Simulation summary

[WC] Föppl-structure dilithium peroxide: calculated max. energy gap near EF = 1.997 eV, calculated HOMO-LUMO energy gap ΔEHL = 1.997 eV; vs measured: optical gap = 3.0 eV (powder, 295 K, UV/Vis diffuse reflectance)
[LDA] Si2N2O (Cmc21), Al substituting for Si, 1 in 12: calculated max. energy gap near EF = 5.381 eV, calculated HOMO-LUMO energy gap ΔEHL = 0.000 eV
[GGA-PBE] GeO8Si3 (Cmmm, No. 65), N atom occupying an O lattice site (N_O) (site 3 of 3), doped with 12.5% nitrogen: calculated max. energy gap near EF = 1.913 eV, calculated HOMO-LUMO energy gap ΔEHL = 0.682 eV
[GGA-PBEsol] BMgNaO3 (C2/c, No. 15), neutral O vacancy defect (Vac_O) (5-fold site), supercell of 36 atoms: calculated max. energy gap near EF = 2.723 eV, calculated HOMO-LUMO energy gap ΔEHL = 2.723 eV
[GFN1-xTB (tight binding)] 3R-WS2 (R3m), neutral S-on-W antisite, 36-atom cell: calculated max. energy gap near EF = 0.847 eV, calculated HOMO-LUMO energy gap ΔEHL = 0.408 eV; vs measured: undoped WS2 (3R, R3m): optical gap = 2.07 eV
[LDA] Ga2InN3 (P3m1, No. 156), neutral interstitial In (In_i), supercell of 36 atoms: calculated max. energy gap near EF = 0.539 eV, calculated HOMO-LUMO energy gap ΔEHL = 0.000 eV
[r²SCAN] GaInTe2 (P-6m2, No. 187): calculated max. energy gap near EF = 0.521 eV, calculated HOMO-LUMO energy gap ΔEHL = 0.521 eV
[LDA] MoTe4W (P-6m2, No. 187), neutral antisite Mo on the Te sublattice (Mo_Te) (next to 3 Mo), supercell of 24 atoms: calculated max. energy gap near EF = 0.224 eV, calculated HOMO-LUMO energy gap ΔEHL = 0.000 eV
[HSE06] Ag3Cu5O4 (Cm, No. 8), neutral O vacancy defect (Vac_O) (next to 4 Cu), supercell of 24 atoms: calculated max. energy gap near EF = 1.568 eV, calculated HOMO-LUMO energy gap ΔEHL = 1.568 eV
[RPBE] Ge3N8Si3 (P-6, No. 174), Ga atom occupying a Ge lattice site (Ga_Ge), 1 out of 6 (remark: doubtful: the moment doesn't fit the electron count, so bands are partly filled on this k-mesh): calculated max. energy gap near EF = 3.172 eV, calculated HOMO-LUMO energy gap ΔEHL = 0.000 eV
[GFN1-xTB (tight binding)] platinum disulphide, neutral Pt vacancy defect (Vac_Pt) in a sheet, +2% in-plane biaxial strain, 36-atom supercell: calculated max. energy gap near EF = 0.794 eV, calculated HOMO-LUMO energy gap ΔEHL = 0.794 eV
[HSE06] In5AlP6 (P-4m2), neutral Al-on-In antisite (site 3 of 3), 24-atom cell: calculated max. energy gap near EF = 1.644 eV, calculated HOMO-LUMO energy gap ΔEHL = 1.644 eV
[LDA] Ge2Sc2Te5 (P-3m1, No. 164), neutral Cu in an interstitial position (Cu_i), supercell of 36 atoms: calculated max. energy gap near EF = 0.546 eV, calculated HOMO-LUMO energy gap ΔEHL = 0.000 eV
[HSE06@PBE] magnesium telluride (Cmc21, No. 36), Bi atom occupying a Te lattice site (Bi_Te), 1-in-16 doping, with +1.5% equibiaxial strain parallel to (10-10): calculated max. energy gap near EF = 1.620 eV, calculated HOMO-LUMO energy gap ΔEHL = 0.847 eV, total magnetization of the cell = 1 Bohr magnetons, largest local spin magnetic moment μ_spin = 0.200 Bohr magnetons; vs measured: undoped MgTe (phase not stated): band gap = 3.49 eV
[HSE06@PBE] Al6As2PSb3 (Pm, No. 6): calculated max. energy gap near EF = 1.235 eV, calculated HOMO-LUMO energy gap ΔEHL = 1.235 eV
[GGA-PBEsol] K2CaC2O6 (R-3m): calculated max. energy gap near EF = 4.400 eV, calculated HOMO-LUMO energy gap ΔEHL = 4.400 eV